DFT-PBE gives MoSi2 (molybdenum disilicide) in F222 a volume of 13.6 Å³ per atom. Measurements on MoSi2 (I4/mmm) find a volume of 13.42 Å³/atom (diffraction).